Simulation summary

Experimentally, Cd0.6Mg0.4Te (alloy, F-43m) has a band gap of 2.35 eV (film, 5 K). With r²SCAN, we obtain for Mg2Cd3Te5 [R3m] (-2% uniaxial strain along [0001]) a computed E_g^dir of 1.657 eV.
Calculations on a 2D form of GeSe (using the SnSe cell parameters) with HSE06@PBE yield a computed energy band gap of 1.96 eV.
Calculations on ordered Hf0.5Zr0.5Ta1.5Nb0.5C3 [Cm] with optB88-vdW yield a density of states within about 0.4 eV of the Fermi energy of 0.302 states/eV per atom.
With HSE06+D3(BJ), we obtain for ordered Cd0.5Zn0.5S [P3m1] a computed E_g^dir of 2.577 eV.
Calculations on TaNb2VC2 [Cm] with GGA-PBEsol yield a computed energy band gap of 0.00 eV.
With SCAN, we obtain for FeO [Fm-3m] (I4/mmm starting geometry) a computed energy band gap of 0.00 eV.
Calculations on ScGaO3 [P63/mmc] with r²SCAN yield a heat of formation of -2.97 eV/atom.
With MS2, we obtain for a sheet of LiGaI4 an IP of 6.12 eV.